Simulation summary

Task: estimate the HSE result for cubic Ba₂ZnTeO₆ (Fm3̄m, No. 225).
Answer: computed minimum vertical gap between the valence and conduction bands 2.62 eV, computed SOC-corrected band gap 2.62 eV and computed smallest direct gap including spin–orbit coupling (SOC) 2.62 eV
Experiment gives Ba2ZnTeO6 (12-layer polytype, R-3m) a band gap of 3.52 eV (powder, UV-visible absorption).

Task: estimate the r²SCAN result for tetragonal BaZn₂Sn₂ (I4/mmm, No. 139).
Answer: modulus of rigidity 26.6 GPa, modulus of elasticity 67.9 GPa, lateral contraction ratio ν 0.27, ρ 6.59 g/cc, bulk modulus under hydrostatic loading 50.0 GPa and universal anisotropy factor AU 0.42
Experimentally, BaZn2Sn2 (CaBe2Ge2 type, P4/nmm) has a density of 6.63 g/cm³ (measured density).

Task: estimate the r2SCAN+rVV10 result for tetragonal LaCu₂Sb₂O₄Se₂ (I4/mmm, No. 139).
Answer: Se 4p contribution to N(EF) in states per eV per Se atom 0.54

Q: What does r²SCAN give for Ba3AgIn2 (Cmmm)?
A: The unscreened Drude ħω_p is 3.56 eV, the smallest eigenvalue of the unscreened plasma frequency tensor is 2.60 eV, the ħω of the lowest plasmon is 9.05 eV, the plasmonic FOM (−Re ε/Im ε) at 633 nm is 0.30, the opaque-surface solar absorptance α_sol is 41 % and the luminous transmittance T_lum for a 10 nm thin film is 33 %.

Task: estimate the r2SCAN+rVV10 result for orthorhombic InTe₂ (Cmcm, No. 63).
Answer: interband ε2 averaged over 800–2500 nm 15

Task: estimate the r2SCAN+U result for ZnCoTeO6 (P-31c).
Answer: elastic constant C11 318 GPa, elastic constant C12 152 GPa, elastic constant C13 85.0 GPa, elastic constant C33 188 GPa, elastic constant C44 46.6 GPa and elastic constant C15 -12.8 GPa

Task: estimate the r²SCAN result for tetragonal Sc₂HfGaC (P4/mmm, No. 123).
Answer: average volume of scandium atoms by Bader partitioning 11.4 Å³, average volume of hafnium atoms by Bader partitioning 16.9 Å³, average volume of gallium atoms by Bader partitioning 32.2 Å³ and average volume of carbon atoms by Bader partitioning 15.8 Å³

Task: estimate the r2SCAN+U result for trigonal NiCoAsO₆ (P3̄1c, No. 163).
Answer: zz component of the Ni electric-field-gradient tensor in its principal axis system 0.30 ×10²¹ V/m², η of the EFG at Ni 0.00, absolute value of the nuclear quadrupole coupling constant of nickel 1.19 MHz, highest Ni NQR frequency 0.596 MHz, zz component of the Co electric-field-gradient tensor in its principal axis system 10.7 ×10²¹ V/m² and η of the EFG at Co 0.00